{"compound": "orthorhombic PbCdSeTe", "space_group": "Pmm2, No. 25", "method": "DFT-PBE", "cell volume per atom [Å³/atom]": 38}
{"compound": "cubic AlB3P4", "space_group": "P-43m, No. 215", "method": "PW91", "direction-averaged hole mass mh (harmonic mean) [m₀]": 0.301}
{"compound": "rutile TiO2", "method": "Buckingham (force field)", "energy difference ΔE with respect to the P6222 phase [meV atom⁻¹]": -517.9}
{"compound": "trigonal Ga4TeSe3", "space_group": "P3m1, No. 156", "system": "uniaxially strained by -1.2% along [11-20]", "method": "PBE+D3(BJ)", "wavenumber of the lowest-lying optical phonon at the Brillouin zone centre (negative if imaginary) [1/cm]": 18.58}
{"compound": "trigonal Ta5TiC6", "space_group": "P-3m1, No. 164", "method": "PET-OMAD-S (machine-learned potential)", "cell volume per atom [Å³/atom]": 11}
{"compound": "hexagonal Ba3B2Mn3O12", "space_group": "P-62m, No. 189", "method": "PBE+U", "cell volume per atom [Å³/atom]": 13}
{"compound": "rhombohedral VLiF3", "space_group": "R-3, No. 148", "system": "-1% (0001) biaxial strain", "method": "WC", "remark": "doubtful", "me* [m₀]": 4.72}
{"compound": "CdTe", "method": "RPBE", "cell volume per atom [Å³/atom]": 39, "lab value": "volume 34.01 Å³/atom (diffraction)"}